Simulation summary

| formula | space group | system | theory | remark | highest optical phonon frequency at Γ [1/cm] | experiment |
|---|---|---|---|---|---|---|
| Zn2Sn | Fm-3m | - | WC | without LO-TO splitting | 133 | - |
| omega-phase titanium | - | uniaxial [0001] strain of +1.5%, laterally clamped | PBEsol | without LO-TO splitting | 218 | - |
| LaPdP | P6_3/mmc | - | vdW-DF3-opt2 | without LO-TO splitting | 277 | - |
| Mg2Cd2BeTe5 | R3m | - | r2SCAN | without LO-TO splitting | 465 | - |
| LiGaSi2O6 | C222 | - | PBEsol | without LO-TO splitting | 1143 | - |
| Nb3CN2 | Cm | - | PET-OMAD-S (machine-learned potential) | without LO-TO splitting | 622 | - |
| zirconium germanate | C2/m | - | r2SCAN | without LO-TO splitting | 923 | ZrGeO4 (I41/a): highest zone-centre phonon 802 cm⁻¹ (powder, Raman spectroscopy) |
| Ir3In2Al | P4/mmm | (001)-plane biaxial strain: +1.2% | r2SCAN | without LO-TO splitting | 355 | - |
| Cs6H4IBr | C2/m | - | PBEsol | without LO-TO splitting | 629 | - |
| Rb2PbZnF6 | Fm-3m | at a pressure of 2.5 GPa | r2SCAN | without LO-TO splitting | 518 | - |
| W2MoPt | Pmmm | - | MACE-MPA-0 (machine-learned potential) | without LO-TO splitting | 148 | - |
| WPt5 | R32 | - | PBEsol | without LO-TO splitting | 190 | - |
| nickel disulfide | Pnnm | - | PBEsol | without LO-TO splitting | 415 | NiS2 (Pa-3): highest zone-centre phonon 490 cm⁻¹ (Raman) |
| NbCoRuSi2 | I-4m2 | keeping the NbCoNiSi2 lattice | HSE12 | doubtful: the cells may be in different spin or electronic states, so their differences needn't come from the stated change; without LO-TO splitting | 586 | - |
| CaSi2O5 | C2/c | keeping the CaGe2O5 lattice | r2SCAN | without LO-TO splitting | 894 | - |
| Ba2ScO3 | Immm | uniaxial strain ∥ [001]: +0.75% | r2SCAN | without LO-TO splitting | 448 | - |
| 15R-zinc sulfide | - | (0001)-plane biaxial strain: +3% | r2SCAN | without LO-TO splitting | 331 | unstrained ZnS (F-43m): highest zone-centre phonon 278 cm⁻¹ (at 16 K, by Raman scattering) |
| H2AlCl5 | P1 | - | r2SCAN+D3(BJ) | without LO-TO splitting | 2805 | - |
| CdZn4Se2Te3 | R3m | uniaxial [1-100] strain of +2%, laterally clamped | PET-OMat-S (machine-learned potential) | without LO-TO splitting | 208 | - |
| Sc3CuGa5 | P-62m | - | PET-OMat-S (machine-learned potential) | without LO-TO splitting | 233 | - |
| Sc2AlN | P63/mmc | - | PBEsol | without LO-TO splitting | 478 | - |
| Al4PAs2Sb | I-42m | +1% uniaxial strain along [100] | PET-OMat-S (machine-learned potential) | without LO-TO splitting | 393 | - |
| Mo2Si3C5 | R3m | - | PET-OMAD-S (machine-learned potential) | without LO-TO splitting | 829 | - |
| CdZn3Se3Te | P3m1 | uniaxial strain ∥ [11-20]: +1.5% | PBEsol | without LO-TO splitting | 221 | - |
| Sc2IrCu | Fm-3m | (110)-plane biaxial strain: +2.4% | HSE06 | without LO-TO splitting | 275 | - |
| sodium peroxide | P6_3/mmc | - | LDA | without LO-TO splitting | 810 | NaO (P-62m): highest zone-centre phonon 794 cm⁻¹ (powder, Raman) |
| RhAs | P63/mmc | on the lattice of RhSb | PBEsol | without LO-TO splitting | 174 | - |
| HgGa2S2Se2 | C2 | at a pressure of 1 GPa | PBEsol | without LO-TO splitting | 347 | - |
| Sr2Ag2Al | Immm | - | HSE12s | without LO-TO splitting | 214 | - |
| NbZrMo4 | F-43m | - | r2SCAN | without LO-TO splitting | 343 | - |
| Ga4AlN5 | I-4m2 | - | GFN1-xTB (tight binding) | without LO-TO splitting | 532 | - |
| Ba2Au2Sn | Immm | - | r2SCAN | without LO-TO splitting | 104 | - |